Calculated properties

Formula & Space group & System & Theory & Calculated band gap [eV] & observed \\
\hline
Te & Pm-3m & (001) surface, 6.5 Å film & r²SCAN & 0.00 & bulk Te (P3221): band gap 0.33 eV \\
CaNiRuGe2 & I-4m2 & (100) surface, 6.0 Å film & r²SCAN & 0.00 & - \\
Ag2HgGeSe2Te2 & C2 & - & HSE12s & 0.80 & - \\
TaWGe(101̄0) slab & P6̄2m & 6.1 Å thick film & r2SCAN+SOC & 0.00 & - \\
KAgSe & P4/nmm & - & HSEsol & 1.27 & - \\
Ga₂GeO₅ & Cmcm & - & HSE06 & 4.49 & - \\
L12 FePt3 & Pm-3m & - & PBEsol & 0.00 & - \\
Cd₃ZnS₄(112̄0) slab & R3m & 8.1 Å thick film & PBEsol & 1.80 & - \\
Cs₂SCl₄Br₂ & I4/mmm & - & HSE06 & 2.73 & - \\
Mg₂GeO₄(001) slab & Fddd & 8.1 Å thick film & HISS & 5.42 & Mg2GeO4 (spinel, Fd-3m): optical gap 5.1 eV (film, spectroscopic ellipsometry) \\
ZrIrCuAl & F4̄3m & - & HSE06 & 0.00 & - \\
Ta2Ru & I4/mmm & (001) surface, 19.3 Å film & PBEsol & 0.00 & - \\